{"compound": "TiNb₂Mo₂Co", "space_group": "I4/mmm", "method": "r2SCAN meta-GGA", "density [g/cm^3]": 8.627, "mean nearest-neighbor separation [Å]": 2.706, "length of lattice vector a [Å]": 4.471, "unit cell dimension c [Å]": 18.66, "mean Ti–neighbor distance (8 nearest neighbors) [Å]": 2.701, "mean Nb–neighbor distance (8 nearest neighbors) [Å]": 2.735}
{"compound": "Gd₂CuPtAl₈Ge₄", "space_group": "C2/m", "method": "DFT (PBEsol)", "density [g/cm^3]": 5.902, "mean nearest-neighbor separation [Å]": 2.559, "length of lattice vector a [Å]": 20.67, "unit cell dimension b [Å]": 4.136, "unit cell dimension c [Å]": 7.156, "interaxial angle β in the conventional cell [deg]": 96.68}
{"compound": "Ba₂Sr₂Au₂O", "space_group": "I4/mmm", "method": "r2SCAN meta-GGA", "density [g/cm^3]": 6.407, "mean nearest-neighbor separation [Å]": 2.832, "length of lattice vector a [Å]": 5.206, "unit cell dimension c [Å]": 16.44, "mean Ba–neighbor distance (2 nearest neighbors) [Å]": 2.603, "mean Sr–neighbor distance (2 nearest neighbors) [Å]": 3.004}
{"compound": "Y₂ScInN", "space_group": "P4/mmm", "method": "r2SCAN meta-GGA", "density [g/cm^3]": 5.612, "mean nearest-neighbor separation [Å]": 2.522, "mean Sc–neighbor distance (2 nearest neighbors) [Å]": 2.257, "mean Y–neighbor distance (2 nearest neighbors) [Å]": 2.400}
{"compound": "PtPd₃Te₅Se₃", "space_group": "P1", "method": "r2SCAN+D3(BJ)", "density [g/cm^3]": 8.477, "mean nearest-neighbor separation [Å]": 2.612, "length of lattice vector a [Å]": 6.413, "unit cell dimension b [Å]": 6.414, "unit cell dimension c [Å]": 7.875, "mean Te–neighbor distance (3 nearest neighbors) [Å]": 2.674}
{"compound": "CaPbMo₂O₈", "space_group": "I-4", "method": "r2SCAN meta-GGA", "density [g/cm^3]": 5.598, "mean nearest-neighbor separation [Å]": 1.906, "length of lattice vector a [Å]": 5.354, "unit cell dimension c [Å]": 11.74, "mean Ca–neighbor distance (8 nearest neighbors) [Å]": 2.506, "mean Pb–neighbor distance (8 nearest neighbors) [Å]": 2.586}
{"compound": "Ni2Pt2Al3Si5", "space_group": "Fmm2", "method": "r2SCAN meta-GGA", "density [g/cm^3]": 6.830, "mean nearest-neighbor separation [Å]": 2.372, "length of lattice vector a [Å]": 7.831, "unit cell dimension b [Å]": 7.881, "unit cell dimension c [Å]": 11.49, "mean Al–neighbor distance (10 nearest neighbors) [Å]": 2.665}
{"compound": "ScAuGa", "space_group": "Pnma", "method": "r2SCAN meta-GGA", "density [g/cm^3]": 9.410, "mean nearest-neighbor separation [Å]": 2.674, "length of lattice vector a [Å]": 6.674, "unit cell dimension b [Å]": 4.353, "unit cell dimension c [Å]": 7.571, "mean Au–neighbor distance (10 nearest neighbors) [Å]": 2.865, "measured": "a = 6.594, b = 4.364, c = 7.563 Å (Guinier powder XRD, on the paper's own axes)"}
{"compound": "BaPb₃O₄", "space_group": "Pm", "method": "HSE06+D3", "density [g/cm^3]": 8.748, "mean nearest-neighbor separation [Å]": 2.253, "length of lattice vector a [Å]": 5.603, "unit cell dimension b [Å]": 4.854, "unit cell dimension c [Å]": 5.765, "interaxial angle β in the conventional cell [deg]": 94.83}
{"compound": "Cu₄Al₄S₄Te₃Se", "space_group": "Pm", "method": "HSE06 hybrid DFT", "density [g/cm^3]": 4.426, "mean nearest-neighbor separation [Å]": 2.365, "length of lattice vector a [Å]": 6.833, "unit cell dimension b [Å]": 8.020, "unit cell dimension c [Å]": 6.867, "interaxial angle β in the conventional cell [deg]": 108.4}
{"compound": "Cu₂ZnPbS₄", "space_group": "Pmn2₁", "method": "r2SCAN meta-GGA", "density [g/cm^3]": 5.307, "mean nearest-neighbor separation [Å]": 2.335, "length of lattice vector a [Å]": 7.740, "unit cell dimension b [Å]": 6.691, "unit cell dimension c [Å]": 6.380, "mean Pb–neighbor distance (4 nearest neighbors) [Å]": 2.601}
{"compound": "Li₄Cd₄TiAg", "space_group": "P4/m", "method": "DFT (PBEsol)", "density [g/cm^3]": 5.951, "mean nearest-neighbor separation [Å]": 2.828, "length of lattice vector a [Å]": 6.459, "unit cell dimension c [Å]": 4.235, "mean Ag–neighbor distance (12 nearest neighbors) [Å]": 2.913, "mean Ti–neighbor distance (12 nearest neighbors) [Å]": 2.933}
{"compound": "CuPd₅In₂SnSb", "space_group": "Pm", "method": "r2SCAN meta-GGA", "density [g/cm^3]": 9.482, "mean nearest-neighbor separation [Å]": 2.648, "length of lattice vector a [Å]": 5.522, "unit cell dimension b [Å]": 4.372, "unit cell dimension c [Å]": 7.731, "interaxial angle β in the conventional cell [deg]": 90.40}
{"compound": "MgAsTe₂Br", "space_group": "C2/m", "method": "HSE06 hybrid DFT", "density [g/cm^3]": 4.676, "mean nearest-neighbor separation [Å]": 2.677, "length of lattice vector a [Å]": 14.27, "unit cell dimension b [Å]": 3.994, "unit cell dimension c [Å]": 10.83, "interaxial angle β in the conventional cell [deg]": 91.21}
{"compound": "ZrTi₅BSb₂", "space_group": "Amm2", "method": "r2SCAN meta-GGA", "density [g/cm^3]": 6.202, "mean nearest-neighbor separation [Å]": 2.565, "length of lattice vector a [Å]": 3.619, "unit cell dimension b [Å]": 12.33, "unit cell dimension c [Å]": 7.019, "mean Ti–neighbor distance (2 nearest neighbors) [Å]": 2.526}
{"compound": "Mn₈Co₁₀NiPd", "space_group": "I4/mmm", "method": "DFT (PBEsol)", "density [g/cm^3]": 8.887, "mean nearest-neighbor separation [Å]": 2.415, "length of lattice vector a [Å]": 3.952, "unit cell dimension c [Å]": 28.56, "mean Ni–neighbor distance (8 nearest neighbors) [Å]": 2.539, "mean Pd–neighbor distance (8 nearest neighbors) [Å]": 2.539}